When a (100) film of SiO2 (silicon dioxide) (~8 Å thick) is calculated with HSEsol, the ionization potential is 10.01 eV. When monoclinic Hg2MgCdSTe3 (Pm) is calculated with r²SCAN+D4, the computed band gap is 0.45 eV. We ran RPBE on a (010)-oriented surface of orthorhombic CoFe2 (Fmmm) (t_film = 9.9 Å) and found that its net moment is 2.33 μB per atom. When rhombohedral Al4In4P4SbAs3 (R3m) is calculated with HSE06@PBE, the computed band gap is 1.34 eV. In the lab, bulk NbSn2 (Fddd) shows a band gap of 0 eV (a metal, no gap). When the (010) surface of NbSn2 (Fddd) (5.0 Å film) is calculated with r²SCAN+rVV10, the computed band gap is 0.00 eV. When Al_{Si} (site 3 of 3) in trigonal PbSi3C4 (P3m1) (1/12 substitution) is calculated with PBEsol, the lattice constant a is 3.231 Å, the lattice constant c is 10.79 Å, the mean distance from the doped site to its 4 nearest neighbours is 2.007 Å and the change in volume per atom is 0.771 %. We ran PBEsol on a (001)-oriented surface of orthorhombic Ni3Co2 (Immm) (t_film = 18.4 Å) and found that its mean distance to the nearest neighbour is 2.401 Å, its distance between the film's outermost nuclei is 16.93 Å and its shortest distance between two atoms is 2.353 Å. We ran PBEsol on tetragonal PbSnSe2 (P4/mmm) and found that its bulk modulus is 56 GPa.